Calculated properties

- Cs2PbAuF6 (cesium lead gold fluoride) (space group Fm-3m): r2SCAN meta-GGA volume 20.1 Å³/atom
- Eu2NBr (space group P-3m1): r2SCAN meta-GGA theoretical band gap 0.00 eV
- NaB2CN (space group Pbcm): G0W0 with the Bethe-Salpeter equation (from r²SCAN) (remark: estimated for the indirect exciton, with the direct one at 2.37 eV) theoretical optical gap by G0W0 and the Bethe-Salpeter equation 1.77 eV
- LiV4O5 (lithium vanadium oxide) (space group Pm): r²SCAN+U (remark: the magnetic order is undecided) net moment 0.00 μB/atom
- palladium tetrafluoride (space group Cmmm): r²SCAN+rVV10 shear modulus 26 GPa, Young's modulus 66 GPa
- SeS2 (space group C2): r2SCAN meta-GGA volume 28.1 Å³/atom
- Ra2Fe2OS2F2 (space group I4/mmm): r2SCAN meta-GGA energy of formation -2.27 eV/atom
- CaHfO2(OH)2 (space group P21/c): r²SCAN+rVV10 volume 10.4 Å³/atom
- magnesium nickel hydride (space group C2/c): the Wannier-Mott model (on r²SCAN's masses and permittivity) (remark: by the Wannier-Mott model) theoretical binding energy of the exciton that the optical gap counts 0.12 eV
- Ta-V-Ni compound TaVNi (space group Cmcm): r2SCAN meta-GGA (remark: the magnetic order is undecided) net moment 0.38 μB/atom
- LaPt2Si2 (space group I4/mmm): r2SCAN meta-GGA volume 18.3 Å³/atom
- Sc2Zr3Ge3B (space group P63/mcm): r2SCAN meta-GGA theoretical band gap 0.00 eV
- Mn2PdH2 (space group I4/mmm): r2SCAN meta-GGA volume 9.6 Å³/atom
- Fe4O3Br6 (space group R3m): DFT (PBE) net moment 0.77 μB/atom
- BaThV2O8 (barium thorium vanadium oxide) (space group I-4m2): r2SCAN meta-GGA electronic permittivity by r2SCAN 3.91
- cesium tin iodide (space group Pnma): HSE06 hybrid DFT theoretical least direct gap 1.07 eV
- KRuF6 (space group R-3): r2SCAN meta-GGA density 3.65 g/cm³, energy above competing phases -165 meV/atom, cohesive energy 3.94 eV/atom
- MoBeB (molybdenum beryllium boride) (space group I41md): r2SCAN meta-GGA bulk modulus 260 GPa
- Ni2VS4 (space group C2/m): r2SCAN meta-GGA density 4.57 g/cm³, energy above competing phases 48 meV/atom, cohesive energy 4.39 eV/atom, states at Fermi level 0.34 per eV per atom
- bcc chromium, spin-restricted: r2SCAN meta-GGA volume 11.3 Å³/atom; vs measured: Cr (Im-3m): volume = 11.99 Å³/atom (diffraction)
- potassium magnesium carbonate (space group Cm): r2SCAN meta-GGA energy of formation -1.99 eV/atom
- K2CuP (potassium copper phosphide) (space group P3121): HSE06 hybrid DFT net moment 0.00 μB/atom
- IrSeI (space group Pnma): r²SCAN+rVV10 theoretical band gap 0.81 eV
- Ni3O4 (nickel oxide) (space group Pbam): r²SCAN+U energy of formation -0.99 eV/atom
- Mn-Ni-Be compound MnNiBe (space group I4mm): r2SCAN meta-GGA net moment 0.00 μB/atom
- holmium oxyfluoride (space group P63mc): r²SCAN+rVV10 volume 12.5 Å³/atom
- TlAgS (thallium silver sulfide) (space group P4/nmm): r²SCAN+rVV10 energy of formation -0.27 eV/atom; vs measured: TlAgS (phase not stated): formation enthalpy = -72.9 kJ/mol (298 K, EMF)
- CsKPtAs2 (cesium potassium platinum arsenide) (space group Cmcm): r2SCAN meta-GGA energy of formation -0.66 eV/atom
- GdPtGe (gadolinium platinum germanide) (space group P-6m2): the free ion's multiplets free f ion's effective moment at 300 K 7.9 μB
- KCu3PtO6 (potassium copper platinum oxide) (space group R-3m): r2SCAN meta-GGA volume 17.5 Å³/atom
- Ba2SiTe4 (space group P21/m): r2SCAN meta-GGA energy of formation -1.29 eV/atom
- Li3RhZn2 (space group P4/mmm), no spin: r2SCAN meta-GGA density 4.43 g/cm³, cohesive energy 2.43 eV/atom, states at Fermi level 0.31 per eV per atom